With r²SCAN0, we obtain for thorianite (thorium(IV) oxide) a bulk modulus of 210 GPa. Experimentally, it has a bulk modulus of 193 GPa (298 K).
With RPBE, we obtain for C15 yttrium dialuminide a bulk modulus of 76 GPa. When it is measured, the bulk modulus is 80 GPa.
With revTPSS, we obtain for NaCl-type ytterbium(II) sulfide a bulk modulus of 73 GPa. When it is measured, the bulk modulus is 72 GPa (powder, high-pressure X-ray diffraction).
With RPBE, we obtain for nickel (Ni) in Fm-3m, no. 225 a bulk modulus of 180 GPa. In the lab, it shows a bulk modulus of 183 GPa (fcc, polycrystal).
With revTPSS, we obtain for hP12-tungsten diboride in P6₃/mmc, no. 194 a bulk modulus of 342 GPa. In the lab, it shows a bulk modulus of 349 GPa (powder, ultrasonic).
Calculations on zinc-blende ZnS in F-43m with BEEF-vdW yield a bulk modulus of 66 GPa. Experimentally, ZnS (F-43m) has a bulk modulus of 77.1 GPa.
Calculations on forsterite (dimagnesium silicate) in Pnma, no. 62 with PBE+D3 yield a bulk modulus of 126 GPa. In experiments on it, the bulk modulus is 128.6 GPa (300 K, adiabatic).
With r²SCAN+D3, we obtain for NaOsO₃ in Pnma, no. 62 a bulk modulus of 171 GPa. Experiment gives it a bulk modulus of 152 GPa (orthorhombic perovskite, synchrotron XRD compression to 41 GPa).
With revPBE, Reuss's bound, as under hydrostatic pressure, we obtain for NiSO₄·H₂O in C2/c, no. 15 a bulk modulus of 49 GPa. In the lab, it shows a bulk modulus of 60 GPa (monoclinic kieserite type (alpha), high-pressure crystallography).
With GGA-PBE, we obtain for AlB2-type MgB2 in P6/mmm a bulk modulus of 148 GPa. In the lab, it shows a bulk modulus of 143.9 GPa (ceramic, resonant ultrasound spectroscopy).
Calculations on rock-salt BaO in Fm-3m with optB88-vdW yield a bulk modulus of 76 GPa. As measured, BaO (Fm-3m) has a bulk modulus of 74.06 GPa (298 K, isothermal).
With PBE+U, we obtain for Ca3Fe2Si3O12 in Ia-3d a bulk modulus of 136 GPa. In experiments on Ca3Fe2Si3O12 (Ia-3d), the bulk modulus is 159 GPa (andradite (garnet), single crystal, single-crystal X-ray diffraction).